Computed values

According to r²SCANh, Na3PS4 (space group Pmn21) has a computed band gap of 4.00 eV. As measured, Na3PS4 (P-421c) has a band gap of 4.05 eV (powder, UV-vis diffuse reflectance).
According to MS1, Ag4TeSeS6 (space group P1) has a computed band gap of 1.74 eV.
At the r²SCAN0 level, Mg₂Pb₃Se₃Te₂ (space group Imm2, no. 44) shows a computed band gap of 2.10 eV.
According to PBEsol, a (110) film of MoP (about 8 Å thick) has a computed band gap of 0.00 eV.